HSE06 run on Nb3Mo3AgAl (R3), neutral Ag-on-Mo antisite, 32-atom cell, from the pure elements (remark: doubtful: it includes the strain energy of another functional's geometry) finished: energy of formation = 0.40 eV
PBEsol run on Mg5Au6Ga (Immm), (0 0 1) slab, 6.9 Å slab finished: calculated Eg = 0.00 eV
r2SCAN run on Al4InP2Sb3 (Imm2) finished: mh* (harmonic average over directions) = 0.232 m₀, ΔE_mix vs. Imm2 In5P2Sb3 and Imm2 Al5P2Sb3 = 13.26 meV atom⁻¹
r2SCAN run on ZrNbRu2 (P4/mmm), neutral Nb antisite on the Ru site (NbRu), cell size N_atoms = 32 finished: mean outward NN displacement Δr around the defect = 0.015 Å, largest host-atom relaxation distance = 0.051 Å
MS1 run on CuAl7 (P1), neutral interstitial C (C_{i}), 32-atom supercell, Cu-rich conditions (remark: doubtful: it includes the strain energy of another functional's geometry) finished: energy of formation = 1.23 eV
PBEsol+D3 run on MgCd2HgS4 (Pm), Ag substituting for Mg, 1 in 4 (remark: doubtful: it includes the strain energy of another functional's geometry) finished: ΔE_sub = 3.70 eV
BLYP+U run on ilmenite-type ZnSnO3 (R-3), Fe substituting for Sn, 1 in 8 finished: calculated largest energy gap near the Fermi level = 1.447 eV, calculated HOMO-LUMO gap = 0.000 eV [measured: undoped ZnSnO3 (R-3): optical gap = 3.7 eV (at an unstated temperature, by optical absorption)]
LDA run on ScBiTe3, neutral Sc antisite on the Bi site (ScBi) in a sheet, relative to the pure elements, supercell of 35 atoms (remark: doubtful: it includes the strain energy of another functional's geometry) finished: energy of formation = -2.46 eV